Task: estimate the r2SCAN result for In₂Pd₆SbSn (P-6m2, #187).
Answer: V/N 18.9 Å3/atom

Task: estimate the r2SCAN result for AuNiPd₆ (P4/mmm, #123) (spins alternating (110) planes).
Answer: V/N 14.8 Å3/atom

Q: What does PBEsol give for Cs2TlAlCl6 (Fm-3m) (-1.5% biaxial strain in the (111) plane)?
A: The V/N is 30.0 Å3/atom.

In experiments on unstrained Pt3V (I4/mmm), the volume is 14.36 Å³/atom (diffraction).
Q: What does r2SCAN give for D022 Pt₃V (+1.2% biaxial strain in the (001) plane) (remark: doubtful)?
A: The V/N is 14.9 Å3/atom.

Q: What does r2SCAN give for BaBiO₆Pd (P312, #149)?
A: The V/N is 16.3 Å3/atom.

Q: What does r2SCAN give for Y4Hf3Zr3O18 (Cm)?
A: The V/N is 14.1 Å3/atom.

Q: What does r2SCAN give for AlCo₂CuGaTi (Pmm2, #25) (Pmm2 order with 0% unlike pairs)?
A: The V/N is 12.4 Å3/atom.

Q: What does PET-OMat-S (machine-learned potential) give for Sr2AgBi (Fm-3m)?
A: The V/N is 33.2 Å3/atom.